Simulation summary

crystal, symmetry, system, method, remark, result, lab value
trigonal PbCdI4, "P3m1, no. 156", "neutral V_I defect (site 1 of 4), 24-atom supercell", revPBE+D3(BJ), -, calculated widest gap in the density of states around EF 1.351 eV; calculated energy gap between occupied and unoccupied states 0.257 eV, -
SrZrO3, Pnma, -, DFT-PBEsol, -, length of lattice vector a 5.816 Å; b lattice parameter 8.163 Å; unit-cell edge length c 5.758 Å; volumetric mass density 5.512 g cm⁻³; average nearest-neighbor distance ⟨dNN⟩ 2.173 Å; shortest interatomic contact 2.093 Å, "a = 4.1 Å (perovskite, on the paper's own axes), density = 5.458 g/cm³ (perovskite, from unit-cell volume)"
trigonal Mg6S3Te2Se, "P31m, no. 157", "(10-10) face, 19.2-Å-thick slab", CHGNet 0.3.0 (machine-learned potential), -, surface energy σ 0.29 J m⁻², -
cubic GaB3As4, "P-43m, no. 215", -, DFT-PBEsol, -, average volume per atom 15.7 Å^3/atom, -
SiGe, Pmma, "(100) surface, 11.9 Å film, hydrogen-capped", revPBE, -, CBM depth below vacuum 3.40 eV, -
rhombohedral ordered AlP0.5As0.5, "R3m, no. 160", "(11-20) face, 3.9-Å-thick slab", HSE03, -, calculated minimum direct band gap 2.743 eV, -
bct carbon, "I4/mmm, no. 139", "(101) face, H-terminated 10.8 Å slab", DFT-PBE, doubtful: it includes the strain energy of another functional's geometry, surface energy referenced to the bulk and molecular H2 -0.672 J m⁻², -
ScAlO3, R3c, "(11-20) surface, 5.1 Å film", DFT-r2SCAN, -, IP 6.69 eV, -
cubic vanadium monocarbide, -, "Ti_V defect, 12.5% Ti doping", DFT-r2SCAN, -, electronic density of states near the Fermi level (within about 0.4 eV) 0.495 states/eV per atom, -
B20 manganese monogermanide, -, "(001) face, 9.4-Å-thick slab", DFT-PBEsol, doubtful, electronic density of states near the Fermi level (within about 0.2 eV) 0.731 states/eV per atom, -
orthorhombic ordered Ga0.5Al0.5N, "Pmc21, no. 26", "neutral V_N defect (site 1 of 2), 32-atom supercell", DFT-PBE, -, M_tot per cell 1 μB; highest spin moment of any atom 0.151 μB, -
monoclinic ordered Al0.2Ga0.8As0.2Sb0.8, "Cm, no. 8", -, DFT-r2SCAN, -, ΔEf -0.26 eV atom⁻¹, -
orthorhombic HfTi3S7O, "Amm2, no. 38", -, DFT-PBE, doubtful: the cell and its end members may not have kept one structure, "E_mix (ref. HfTi3O8 and HfTi3S8, both Cmmm) 56.48 meV atom⁻¹", -
cubic YTh3, "Pm-3m, no. 221", -, r2SCAN+D3(BJ), -, electronic density of states near the Fermi level (within about 0.2 eV) 1.314 states/eV per atom, -
B1 rubidium chloride, -, "(001) face, 13.1-Å-thick slab", DFT (LDA), -, CBM depth below vacuum 1.68 eV, "RbCl (Fm-3m): electron affinity = 0.5 eV (film, photoelectric yield with synchrotron radiation)"
ScSbTe3, P2/m, "sheet, 3 layers", r2SCAN+D3(BJ)-ATM, -, effective mass of electrons 0.28 mₑ, -